Within DFT-PBEsol, trigonal AlBP2 (P3m1) (-0.5% (11-20) biaxial strain) is found to have an a of 3.475 Å, a lattice parameter c of 5.959 Å, a ρ of 2.648 g/cm³, a mean nearest-neighbor separation of 2.072 Å, a minimum distance from P to its nearest neighbors of 1.971 Å and a longest center-to-vertex distance in the P coordination polyhedron of 2.361 Å. Within DFT-r2SCAN, NbRuRhAl (P4mm) is found to have an a of 3.007 Å, a lattice parameter c of 6.434 Å, a ρ of 9.245 g/cm³ and a mean nearest-neighbor separation of 2.614 Å. Within DFT-PBEsol, tetragonal HfTa2C3 (I4/mmm) is found to have an a of 3.176 Å, a lattice parameter c of 13.46 Å, a ρ of 14.11 g/cm³ and a mean nearest-neighbor separation of 2.226 Å. Within DFT-r2SCAN, tetragonal Hf2TiNbN4 (I-4m2) is found to have an a of 4.442 Å, a lattice parameter c of 8.860 Å, a ρ of 10.52 g/cm³ and a mean nearest-neighbor separation of 2.197 Å. tetragonal SnGe4Si (I-4m2) was studied in DFT-r2SCAN, where its a equals 4.084 Å, its lattice parameter c equals 17.40 Å, its ρ equals 5.006 g/cm³ and its mean nearest-neighbor separation equals 2.480 Å. Within DFT-PBEsol, PdTe2 (P-3m1) (at 1 GPa) is found to have an a of 4.026 Å, a lattice parameter c of 5.035 Å, a ρ of 8.497 g/cm³, a mean nearest-neighbor separation of 2.691 Å, a minimum distance from Pd to its nearest neighbors of 2.691 Å and a longest center-to-vertex distance in the Pd coordination polyhedron of 2.691 Å. Experiment gives PdTe2 (Cd(OH)2 type, P-3m1) at ambient pressure a = 4.037, c = 5.126 Å (293 K, X-ray powder diffraction). Experiment gives PdTe2 (CdI2 type, P-3m1) at ambient pressure a density of 8.29 g/cm³ (polycrystal). B32 lithium aluminide was studied in DFT-PBEsol, where its a equals 6.320 Å, its ρ equals 1.785 g/cm³, its mean nearest-neighbor separation equals 2.736 Å, its minimum distance from Al to its nearest neighbors equals 2.736 Å and its longest center-to-vertex distance in the Al coordination polyhedron equals 2.736 Å. When it is measured, a = 6.37 Å (δ, cubic) and the density is 1.725 g/cm³ (δ, cubic). Within DFT-PBEsol, hexagonal niobium diboride (+1% (11-20) biaxial strain) is found to have an a of 3.116 Å, a lattice parameter c of 3.320 Å, a ρ of 6.865 g/cm³, a mean nearest-neighbor separation of 2.003 Å, a minimum distance from Nb to its nearest neighbors of 2.438 Å and a longest center-to-vertex distance in the Nb coordination polyhedron of 2.453 Å. When unstrained NbB2 (hexagonal, P6/mmm) is measured, the density is 6.97 g/cm³. When unstrained NbB2 (ε, hexagonal, P6/mmm) is measured, a = 3.089, c = 3.303 Å. Within DFT-PBEsol, tetragonal BaCu2Se2 (I4/mmm) is found to have an a of 3.989 Å, a lattice parameter c of 12.94 Å, a ρ of 6.810 g/cm³ and a mean nearest-neighbor separation of 2.648 Å. Measurements on it find a = 4.04 Å. rhombohedral HfSiC2 (R3m) (-2.4% (0001) biaxial strain) was studied in DFT-r2SCAN, where its a equals 3.220 Å, its lattice parameter c equals 16.88 Å, its ρ equals 7.581 g/cm³, its mean nearest-neighbor separation equals 1.951 Å, its minimum distance from Hf to its nearest neighbors equals 2.078 Å and its longest center-to-vertex distance in the Hf coordination polyhedron equals 2.225 Å. Within DFT-PBEsol, hexagonal KZnSb (P63/mmc) is found to have an a of 4.500 Å, a ρ of 4.102 g/cm³ and a mean nearest-neighbor separation of 2.960 Å. When it is measured, a = 4.54, c = 10.5 Å (diffraction). tetragonal lead titanium oxide (P4mm) (4 GPa) was studied in DFT-PBEsol, where its a equals 3.872 Å, its lattice parameter c equals 3.988 Å, its ρ equals 8.415 g/cm³, its mean nearest-neighbor separation equals 2.013 Å, its minimum distance from Pb to its nearest neighbors equals 2.554 Å and its longest center-to-vertex distance in the Pb coordination polyhedron equals 2.753 Å. In the lab, PbTiO3 (P4mm) at ambient pressure shows a density of 7.9 g/cm³ (single crystal). In the lab, PbTiO3 (tetragonal perovskite, P4mm) at ambient pressure shows a = 3.902, c = 4.156 Å (single crystal, 298 K, neutron diffraction). rhombohedral BeZnSe2 (R3m) was studied in DFT-PBEsol, where its a equals 3.806 Å, its lattice parameter c equals 18.73 Å, its ρ equals 4.926 g/cm³, its mean nearest-neighbor separation equals 2.276 Å, its minimum distance from Be to its nearest neighbors equals 2.209 Å and its longest center-to-vertex distance in the Be coordination polyhedron equals 2.297 Å. GaAlAs2 (P3m1) (at 8 GPa) was studied in DFT-PBEsol, where its a equals 3.888 Å, its lattice parameter c equals 6.411 Å, its ρ equals 4.877 g/cm³, its mean nearest-neighbor separation equals 2.387 Å, its minimum distance from Ga to its nearest neighbors equals 2.392 Å and its longest center-to-vertex distance in the Ga coordination polyhedron equals 2.396 Å. rhombohedral K4CdAs2 (R-3m) was studied in DFT-r2SCAN, where its a equals 5.785 Å, its lattice parameter c equals 27.85 Å, its ρ equals 2.584 g/cm³ and its mean nearest-neighbor separation equals 2.995 Å. As measured, it has a = 5.797, c = 27.724 Å (diffraction structure determination). tetragonal Hf2Pd (I4/mmm) (+0.5% (001) biaxial strain) was studied in DFT-PBEsol, where its a equals 3.275 Å, its lattice parameter c equals 10.56 Å, its ρ equals 13.58 g/cm³, its mean nearest-neighbor separation equals 2.854 Å, its minimum distance from Pd to its nearest neighbors equals 2.854 Å and its longest center-to-vertex distance in the Pd coordination polyhedron equals 2.854 Å. When unstrained Hf2Pd (C11b, I4/mmm) is measured, a = 3.251, c = 11.061 Å. aluminium nitride (-2% (0001) biaxial strain) was studied in DFT-PBEsol, where its a equals 3.058 Å, its lattice parameter c equals 5.055 Å, its ρ equals 3.324 g/cm³, its mean nearest-neighbor separation equals 1.874 Å, its minimum distance from Al to its nearest neighbors equals 1.874 Å and its longest center-to-vertex distance in the Al coordination polyhedron equals 1.900 Å. When unstrained AlN (wurtzite, P63mc) is measured, a = 3.11, c = 4.98 Å (298 K, ultrafine powder, X-ray diffraction) and the density is 3.26 g/cm³ (300 K). normal spinel magnesium aluminium oxide was studied in DFT-PBEsol, where its a equals 8.106 Å, its ρ equals 3.549 g/cm³ and its mean nearest-neighbor separation equals 1.926 Å. When it is measured, a = 8.083 Å (face-centred cubic) and the density is 3.6 g/cm³ (spinel, 298 K). Within DFT-PBEsol, trigonal Hf2TaC2N (P-3m1) is found to have an a of 3.196 Å, a lattice parameter c of 7.791 Å, a ρ of 13.87 g/cm³ and a mean nearest-neighbor separation of 2.249 Å. Ga2SeS (R3m) was studied in rev-vdW-DF2, where its a equals 3.698 Å, its lattice parameter c equals 23.57 Å, its ρ equals 4.469 g/cm³ and its mean nearest-neighbor separation equals 2.417 Å. 4H-Ag (P63/mmc) (at 2.5 GPa) was studied in DFT-PBEsol, where its a equals 2.853 Å, its lattice parameter c equals 9.281 Å, its ρ equals 10.95 g/cm³, its mean nearest-neighbor separation equals 2.846 Å, its minimum distance from Ag to its nearest neighbors equals 2.846 Å and its longest center-to-vertex distance in the Ag coordination polyhedron equals 2.853 Å. Measurements on Ag (Fm-3m) at ambient pressure find a density of 10524 kg/m³ (298 K, 99.9% Ag). Measurements on Ag (P63/mmc) at ambient pressure find a = 2.886, c = 10 Å (diffraction). Within DFT-r2SCAN, nitratine (nitrate of soda) (7.5 GPa) is found to have an a of 4.935 Å, a lattice parameter c of 14.73 Å, a ρ of 2.725 g/cm³, a mean nearest-neighbor separation of 1.450 Å, a minimum distance from Na to its nearest neighbors of 2.239 Å and a longest center-to-vertex distance in the Na coordination polyhedron of 2.239 Å. In experiments on NaNO3 (R-3c) at ambient pressure, the density is 2260 kg/m³ (solid). In experiments on NaNO3 (nitratine, R-3c) at ambient pressure, a = 5.072 Å. Within DFT-PBEsol, cadmium(II) telluride is found to have an a of 6.470 Å, a ρ of 5.887 g/cm³ and a mean nearest-neighbor separation of 2.801 Å. In experiments on it, a = 6.481 Å (zincblende, 300 K) and the density is 5.86 g/cm³ (300 K). Within DFT-PBEsol, trigonal SrMg2N2 (P-3m1) (-1.6% uniaxial deformation along [11-20]) is found to have an a of 3.603 Å, a lattice parameter c of 6.349 Å, a ρ of 3.860 g/cm³, a mean nearest-neighbor separation of 2.254 Å, a minimum distance from Mg to its nearest neighbors of 2.141 Å and a longest center-to-vertex distance in the Mg coordination polyhedron of 2.247 Å. Experimentally, unstrained SrMg2N2 (P-3m1) has a = 3.622, c = 6.359 Å.